[DFT (PBE)] SnSb [P4/mmm], (100) surface, 15.5 Å film: surface energy per unit area = 0.34 J/m2
[DFT (r2SCAN)] NiSi [Pmmn], (100) surface, 13.3 Å film: density of states N(E) averaged over approximately EF ± 0.2 eV = 0.296 states/eV per atom
[HSE06@PBE] Ca2SbBr [P-6m2, #187], (11-20) surface, 10.6 Å slab: E_vac − E_VBM = 4.79 eV
[DFT (PBE)] MoNi [P4/nmm, #129], (110) surface, 11.1 Å slab: E_vac − EF = 4.85 eV
[DFT (PBEsol)] Bi2Sb2SeTe5 [Cm, #8], (010) surface, 6.4 Å slab: surface energy per unit area = 0.43 J/m2
[MACE-MPA-0 (machine-learned potential)] Ge2Si [Imma, #74], point defect As_Ge (next to 4 Ge), site fraction 1/20: substitution energy E_sub = 0.06 eV
[PBE+rVV10L] Ti2Ag [I4/mmm, #139]: density of states N(E) averaged over approximately EF ± 0.2 eV = 0.720 states/eV per atom, average vF = 3.341 10⁵ m/s
[BLYP] CrMo3C2N2 [P-3m1], S substituting for N, 1 in 8 (remark: doubtful: it includes the strain energy of another functional's geometry): substitution energy E_sub = 1.75 eV
[DFT-LDA] 1T-tin diselenide [P-3m1, #164], 2D sheet, 5L: harmonic mean of the directional hole effective masses = 1.087 m0
[r2SCAN+rVV10] 6R-TaS2 [R3m], Br substituting for S (site 4 of 4), 1 in 16: substitution energy E_sub = -0.19 eV
[PBE+D3] wurtzite indium phosphide, (10-10) surface, 14.4 Å slab: surface energy per unit area = 0.67 J/m2; vs lab value: InP (F-43m): surface energy 0.86 J/m² ((110) face, fracture surface energy)
[DFT (PBEsol)] PdNiSi2 [P21/m], (001) surface, 11.7 Å film: E_vac − EF = 4.61 eV
[DFT (PBE)] ScIn2GaO6 [R3, #146], point defect V_In⁰ (site 1 of 2), cell size N_atoms = 40: M_tot per cell = 3 μ_B, max. atomic spin moment ms = 0.533 μ_B
[PBE+D3(BJ)] CrB-type calcium monosilicide, (001) surface, 3.9 Å slab: surface energy per unit area = 1.09 J/m2
[DFT (PBE)] Sc2AlN3, (001) surface slab, ~13 Å thick, outermost Sc replaced by Ga: mean nearest-neighbor separation = 2.027 Å, thickness d from the bottommost to the topmost atom = 10.50 Å, minimum distance d_min from a substitution site to any atom in the rest of the slab = 1.984 Å
[optB88-vdW] CdSnAs2 [R-3m], Al substituting for Sn, 1 in 7: density of states N(E) averaged over approximately EF ± 0.4 eV = 0.514 states/eV per atom
[PBEsol+D3(BJ)] copper(I) iodide [P3m1, #156], 2D sheet, 3L: calculated direct gap Eg,dir = 1.695 eV; vs lab value: bulk CuI (F-43m): band gap 3.12 eV
[DFT (r2SCAN)] zinc telluride, point defect V_Te⁰, cell size N_atoms = 32: average outward displacement of the defect's nearest neighbors = -0.106 Å, displacement d_max of the most displaced host atom = 0.910 Å
[SevenNet-l3i5 (machine-learned potential)] Mg2ZnCd3O6 [Cm, #8]: VRH shear modulus G = 29.90 GPa, VRH Young's modulus = 81.93 GPa, highest Gamma-point phonon wavenumber of the calculated cell = 533.8 1/cm, alloy formation enthalpy from the Cm parent compounds MgZn2O3 and MgCd2O3 = -4.056 meV per atom
[r2SCAN+D3(BJ)] CdTeMoO6 [P-421m], sheet, 2 layers: E_vac − E_VBM = 8.30 eV
[HSE06@PBE] Zn2PI [P3m1, #156], (11-20) surface, 8.1 Å slab: E_vac − E_VBM = 5.94 eV
[DFT (PBE)] RuCoAl2 [P21], (001) surface, 4.7 Å film: density of states N(E) averaged over approximately EF ± 0.2 eV = 1.138 states/eV per atom
[DFT (PBEsol)] delta-tungsten mononitride [P-6m2, #187]: density of states N(E) averaged over approximately EF ± 0.2 eV = 0.512 states/eV per atom, average vF = 7.103 10⁵ m/s
[DFT (PBE)] LuTe [P63/mmc], (10-10) surface, 10.4 Å film: E_vac − EF = 3.41 eV
[DFT (PBE)] TaNbN2 [C2, #5]: formation energy = -1.14 eV per atom
[DFT (PBEsol)] HfCo2 [Fd-3m], neutral N interstitial, 24-atom cell, Hf-rich (remark: doubtful): E_form = -0.15 eV
[DFT-LDA] NbSi3C4 [P3m1, #156], point defect V_Si⁰ (site 3 of 3), 32-atom supercell, referenced to the pure elements (remark: doubtful: it includes the strain energy of another functional's geometry): E_form = 6.37 eV
[PBE+D3(BJ)] K2SeBr3Cl3 [R-3m, #166] (remark: doubtful): harmonic mean of the directional hole effective masses = 1.337 m0
[DFT (r2SCAN)] ScAlN2 [P4/mmm, #123], (110) surface, 6.4 Å slab: mean nearest-neighbor separation = 2.063 Å, film thickness (nucleus to nucleus) = 4.405 Å, minimum nearest-neighbour distance = 1.948 Å
[PBE0@PBE] alpha-MoO3 [Pnma], sheet, 2 layers: E_vac − E_VBM = 9.95 eV; vs lab value: MoO3 (Pnma): ionisation energy 9.5 eV
[DFT (PBEsol)] LaHg2 [P6/mmm], neutral Hg-on-La antisite, 36-atom cell: density of states N(E) averaged over approximately EF ± 0.4 eV = 0.677 states/eV per atom
[MACE-MPA-0 (machine-learned potential)] PtNiGeSi [P2_1/m, #11], (010) surface, 5.3 Å slab (remark: doubtful: the cell's symmetry or starting geometry may have kept it from a lower structure): surface energy per unit area = 1.32 J/m2